According to PBEsol, a (112̄0)-oriented surface of Hf₃C₂ in R3̄m, rhombohedral (film thickness 9.8 Å) has a calculated band gap of 0.00 eV.
At the M08-SO level, Pb₄Cd₃Te₃Se₄ in Cm, monoclinic shows a calculated band gap of 2.50 eV.
At the r2SCAN level, CaO₂ in Immm, orthorhombic shows a calculated band gap of 2.57 eV.
At the HSEsol level, the (100) surface of Ba2MgBi2 in Cmc21 (7.5 Å film) shows a calculated band gap of 0.41 eV.
At the MS1 level, a (100)-oriented surface of InAl₄P₄As in Imm2, orthorhombic (film thickness 7.9 Å) shows a calculated band gap of 1.55 eV.
At the HSE12s level, a (100)-oriented surface of In₂Te in Cmcm, orthorhombic (film thickness 4.3 Å) shows a calculated band gap of 0.00 eV.
According to HISS, Sr₂MnTeO₆ in I4/m, tetragonal (remark: not the ground state) has a calculated band gap of 3.05 eV.
According to HSE06, a (001)-oriented surface of EuGa in C2/m, monoclinic (film thickness 15.7 Å) has a calculated band gap of 0.00 eV.
According to HSE06, a (100)-oriented surface of Ga₄NAs₂Sb in I4̄2m, tetragonal (film thickness 11.0 Å) has a calculated band gap of 0.00 eV.
At the HSE12s level, a (001)-oriented surface of RbMnO₄ in Pnma, orthorhombic (film thickness 3.8 Å) shows a calculated band gap of 3.84 eV.
According to HSE06, a (010)-oriented surface of ScCuGa₂ in Cmcm, orthorhombic (film thickness 9.6 Å) has a calculated band gap of 0.00 eV.
At the HISS level, a (100)-oriented surface of WMo₃C₄ in Pmn2₁, orthorhombic (film thickness 7.2 Å) shows a calculated band gap of 0.00 eV.
At the HSE06 level, a (001)-oriented surface of Pb₃S₂Se in Immm, orthorhombic (film thickness 12.7 Å) shows a calculated band gap of 1.65 eV.
According to r²SCAN+D3(BJ), a (112̄0)-oriented surface of Pt₂AuCu in R3̄m, rhombohedral (film thickness 12.4 Å) has a calculated band gap of 0.00 eV.
According to OFR2, Ba₂ScO₄ in I4/mmm, tetragonal has a calculated band gap of 0.00 eV.
At the BLYP level, Hf₂VMo₃Si₃ in Amm2, orthorhombic shows a calculated band gap of 0.00 eV.
At the r2SCAN level, HfCo₂P₂ in P3̄m1, trigonal shows a calculated band gap of 0.00 eV.
According to HSEsol, a (112̄0)-oriented surface of ScInS₂ in P6₃/mmc, hexagonal (film thickness 7.3 Å) has a calculated band gap of 2.03 eV.
As measured, InSn (phase not stated) has a band gap of 0 eV (a metal, no gap). At the PBEsol level, InSn in I4₁/amd, tetragonal shows a calculated band gap of 0.00 eV.
At the r2SCAN level, a (0001)-oriented surface of RuRh in P3̄m1, trigonal (film thickness 17.1 Å) shows a calculated band gap of 0.00 eV.
As measured, LaGe (Pnma) has a band gap of 0 eV (a metal, no gap). According to HISS, LaGe in Cmcm, orthorhombic has a calculated band gap of 0.00 eV.
According to PBE0, Zr₂Pt₂GeSi in R3m, rhombohedral has a calculated band gap of 2.34 eV.
At the PBEsol level, a (100)-oriented film of HfAgZn (with a thickness of about 8 Å, orientation given in the ordered crystal's own axes) shows a calculated band gap of 0.00 eV.
According to HSE12s, Zr₃AlSe in Cmcm, orthorhombic has a calculated band gap of 0.00 eV.